{"compound": "hexagonal ZrTiN2", "space_group": "P-6m2, hexagonal", "system": "on the lattice of ZrMoN2", "method": "GGA-PBEsol", "basal-plane ρλ [10⁻¹⁶ Ω m²]": 16.06, "bulk resistivity × MFP, c direction [10⁻¹⁶ Ω m²]": 7.310}
{"compound": "tetragonal Mg3ZnO4", "space_group": "P4/mmm, tetragonal", "system": "-2.4% biaxial strain in the (001) plane", "method": "PET-MAD-S 1.6 (machine-learned potential)", "strain energy [meV per atom]": 12.31, "average of the two in-plane principal stresses (tension taken as positive) [GPa]": -9.260}
{"compound": "δ-Al3Ni2", "system": "at 4 GPa", "method": "GGA-PBEsol", "average DOS within approximately ±0.2 eV of the Fermi level [states/eV per atom]": 0.257, "intraband plasma frequency ωp (isotropic average) [eV]": 5.459, "intraband plasma frequency ωp (E ∥ ab) [eV]": 5.846, "intraband plasma frequency ωp (E ∥ c) [eV]": 4.586, "bulk resistivity × MFP, directional mean [10⁻¹⁶ Ω m²]": 13.17, "basal-plane ρλ [10⁻¹⁶ Ω m²]": 11.53}
{"compound": "rhombohedral GeSiC2", "space_group": "R3m, rhombohedral", "system": "+0.8% biaxial strain in the (0001) plane", "method": "GGA-PBEsol", "atomic volume [Å³/atom]": 11.7}
{"compound": "B1 TiC", "system": "+1.6% biaxial strain in the (001) plane", "method": "MEAM (force field)", "atomic volume [Å³/atom]": 11.1, "measured": "unstrained TiC (Fm-3m): volume 10.13 Å³/atom (diffraction)"}
{"compound": "trigonal InAlN2", "space_group": "P3m1, trigonal", "system": "-1.6% biaxial strain in the (0001) plane", "method": "r2SCAN meta-GGA", "strain energy [meV per atom]": 7.236, "average of the two in-plane principal stresses (tension taken as positive) [GPa]": -5.663}
{"compound": "delta-HfN", "method": "GGA-PBEsol", "atomic volume [Å³/atom]": 11.3, "measured": "volume 11.53 Å³/atom (diffraction)"}
{"compound": "tetragonal PbTiO3", "space_group": "P4mm", "method": "GGA-PBE", "remark": "doubtful: it relaxed to a cell whose proportions differ from the given one's by over 8%", "atomic volume [Å³/atom]": 14.0, "measured": "volume 12.68 Å³/atom (298 K, diffraction)"}
{"compound": "cubic KNa", "space_group": "Pm-3m, cubic", "method": "GGA-PBEsol", "mass per unit volume [g/cm³]": 0.991, "mean nearest-neighbor separation [Å]": 4.073, "lattice parameter a [Å]": 4.704, "mean separation ⟨d⟩ between sodium and its 8 closest neighbors [Å]": 4.073, "mean separation ⟨d⟩ between potassium and its 8 closest neighbors [Å]": 4.073}
{"compound": "cubic LiGa", "space_group": "Fd-3m, cubic", "system": "-3% biaxial strain in the (001) plane, other dimensions held", "method": "MACE-MPA-0 (machine-learned potential)", "lowest Γ-point phonon frequency excluding acoustic modes (imaginary reported as negative) [cm^-1]": 163.9}
{"compound": "fcc Re", "method": "MS2", "average DOS within approximately ±0.2 eV of the Fermi level [states/eV per atom]": 0.813, "mean Fermi speed [10⁵ m/s]": 7.564}
{"compound": "α-NaFeO2-type NaInO2", "space_group": "R-3m", "system": "on the lattice of CuInO2", "method": "GGA-PBE", "remark": "doubtful", "mh* (harmonic average over directions) [mₑ]": 1.748}